GeF2 (P212121): theory against experiment

Formation energy. Calculations give -2.182 eV/atom with rev-vdW-DF2, -2.227 eV/atom with DFT-LDA, -2.2 eV/atom with r²SCAN+D4, -2.176 eV/atom with r2SCAN meta-GGA, -2.202 eV/atom with r²SCAN+rVV10, -2.19 eV/atom with PET-MAD-S 1.6 (machine-learned potential), -2.116 eV/atom with HSE06 hybrid DFT and -2.073 eV/atom with DFT (PBEsol). Experiment gives -157.3 kcal/mol, or -2.274 eV/atom (formation enthalpy, single crystal, 298 K, fluorine bomb calorimetry).

Volume. Calculations give 18.76 Å³/atom with HSE06 hybrid DFT, 16.31 Å³/atom with r2SCAN meta-GGA, 15.64 Å³/atom with r²SCAN+D4, 14.07 Å³/atom with DFT-LDA, 15.74 Å³/atom with rev-vdW-DF2, 15.84 Å³/atom with DFT (PBEsol), 16.73 Å³/atom with PET-MAD-S 1.6 (machine-learned potential) and 15.25 Å³/atom with r²SCAN+rVV10. Measurements give 16.73 Å³/atom (diffraction).

Cohesive energy. Calculations give 4.05 eV/atom with r2SCAN meta-GGA and 4.15 eV/atom with r²SCAN+rVV10. Measurements give 4.19 eV per atom (heats of formation).